C6H12N4O8Si (P-1): calculated and measured properties

### Volume
| source | value | notes |
|---|---|---|
| rVV10 | 9.829 Å³/atom | calculated |
| measured | 10.42 Å³/atom | 173 K, diffraction |